How well do first-principles methods describe double perovskite Nd2MgTiO6?

Static dielectric constant: calculated: r2SCAN meta-GGA 24 | expt.: 25 (polycrystal, microwave parallel-plate resonator); 26 (ceramic, microwave frequency)